Compound & Symmetry & System & Theory & Remark & Result & experiment \\
\hline
La$_{4}$PdPtN$_{4}$ & Cmmm, #65 & - & DFT-HSE06 & - & theoretical bandgap energy 0.42 eV & - \\
LaZr$_{2}$Ge & Cmcm, #63 & - & MACE-MPA-0 (machine-learned potential) & - & lowest zone-center optical phonon frequency (negative if imaginary) 53.74 1/cm & - \\
NaCuCoTeSe & P3m1, #156 & on the lattice of NaCuMnTeSe & DFT-PBEsol & - & nearest-neighbor distance averaged over all atoms 2.599 angstrom; avg. 1NN shell distance (Co site) 2.653 angstrom & - \\
Sn$_{4}$CdS$_{4}$Te & I4/m, #87 & - & DFT-r2SCAN & - & average volume per atom 26.1 Å^3/atom & - \\
ZrMo$_{3}$ & Immm, #71 & on the lattice of TiMo3 & DFT (LDA) & - & theoretical bandgap energy 0.00 eV & - \\
LiI (lithium iodide) & P6$_{3}$/mmc, #194 & - & HSE06+D3(BJ) & - & average volume per atom 24.2 Å^3/atom & LiI (Fm-3m): volume = 27.00 Å³/atom (diffraction) \\
PbGe2Se3 & P21/m & - & BLYP & doubtful: it includes the strain energy of another functional's geometry & ΔH$_{f}$ -0.19 eV atom⁻¹ & - \\
SrAu2GeS2Se2 & P1 & - & DFT-PBEsol & doubtful: it relaxed to a cell whose proportions differ from the given one's by over 8% & ΔH$_{f}$ -0.65 eV atom⁻¹ & - \\
CdRhSi$_{2}$ & P4/nmm, #129 & - & DFT-HSE06 & - & theoretical bandgap energy 0.00 eV & - \\
V$_{4}$Pd$_{3}$Pt & Fmm2, #42 & on the lattice of Ti4Pd3Pt & DFT-r2SCAN & - & net magnetic moment μ 0.84 μ_B/atom & - \\
Eu$_{2}$Au$_{4}$AgSn$_{3}$ & P$\bar{4}$m2, #115 & - & DFT-PBEsol & - & DOS spin polarization near E$_{F}$ 67.72 %; largest on-site spin moment 6.849 μ_B & - \\
Mg$_{4}$Ir$_{4}$Ga$_{2}$SiGe & I4mm, #107 & - & DFT-HSE06 & - & average volume per atom 17.1 Å^3/atom & - \\
KLaNbTiO6 & F-43m & - & rev-vdW-DF2 & - & theoretical bandgap energy 0.00 eV & - \\
In$_{3}$B$_{2}$Sb$_{5}$ & C2/m, #12 & - & PET-MAD-S 1.6 (machine-learned potential) & - & ΔH$_{f}$ 0.43 eV atom⁻¹ & - \\
Sc$_{5}$SeP$_{4}$ & R$\bar{3}$m, #166 & - & DFT-PBEsol & - & near-Fermi-level density of states (DOS, window half-width ≈ 0.2 eV) 0.214 states/eV per atom; G$_{VRH}$ 66.68 GPa; isotropic Young's modulus in the Voigt–Reuss–Hill (VRH) scheme 163.8 GPa; C11 186.5 GPa; C12 50.09 GPa; C13 66.35 GPa & - \\
V2Se5 & P21/m & - & PBEsol+DMFT & - & theoretical bandgap energy 0.00 eV & - \\